DFT results

Calculations on tetragonal Ba1 F6 Mg2 [P4/mmm] with HSE yield a computed minimum direct band gap of 9.53 eV.
With HSE, we obtain for orthorhombic Ca1 O6 Pt3 [Cmmm] a computed minimum direct band gap of 1.14 eV.
With r²SCAN, we obtain for rhombohedral As1 K1 Mg1 O4 [R-3] a computed minimum direct band gap of 4.66 eV.
Calculations on cubic calcium fluoride (CaF2) [Fm-3m] with HSE yield a computed minimum direct band gap of 9.73 eV. In the lab, CaF2 (Fm-3m) shows a smallest direct gap of 12.1 eV (far-UV reflectance).